Computed values

Experiment gives K2TeI6 (P21/c) an optical gap of 1.38 eV (optical). HSE06 hybrid DFT gives potassium hexaiodotellurate (I4/m, No. 87) a theoretical band gap of 2.3 eV. HSE06+BSE gives BaMg₂P₂O₈ (P-3, No. 147) (-3% isotropic strain within the (0001) plane) an exciton binding energy (lowest direct state) of 1.172 eV, an excitation energy of the lowest-lying bright excitonic state of 5.637 eV and a BSE refractive index at 589 nm of 1.634. r2SCAN meta-GGA predicts that TiSnPt₂S₈ (C2/m, No. 12) (-0.8% uniaxial strain parallel to [001]) has an a of 11.85 Å, a b-axis lattice constant of 7.139 Å, a lattice parameter c of 7.113 Å, a density ρ of 5.366 g/cc, an avg. NN distance r_NN of 2.417 Å and a shortest bond length from Pt to its first coordination sphere of 2.390 Å. r2SCAN meta-GGA gives B₂AsBi (R3m, No. 160) (+2% uniaxial strain parallel to [11-20]) a strain averaged over the two transverse directions of -0.298 %.